Computed values

compound & space group & theory & result & experimental value \\
\hline
2H-Te2W & P63/mmc, No. 194 & rVV10 & single-crystal elastic constant C33 50.10 GPa; single-crystal elastic constant C44 16.25 GPa; Poisson's ratio from the Hill-averaged bulk and shear moduli 0.218 & - \\
wurtzite AlN & P63mc, No. 186 & PBEsol & single-crystal elastic constant C33 356.6 GPa; single-crystal elastic constant C44 112.0 GPa; Poisson's ratio from the Hill-averaged bulk and shear moduli 0.251; Vickers hardness HV from an empirical formula 18.16 GPa; vL (polycrystal) 10.54 km/s; isotropic aggregate VS 6.077 km/s & C33 = 398 GPa (wurtzite), C44 = 118 GPa, Poisson's ratio = 0.25 (ceramic, 298 K), Knoop hardness = 1230 kgf/mm², or 12.06 GPa (100 g load), longitudinal speed of sound = 10.92 km/s (single crystal, average of measured single-crystal elastic constants), transverse speed of sound = 6280 m/s (ceramic) \\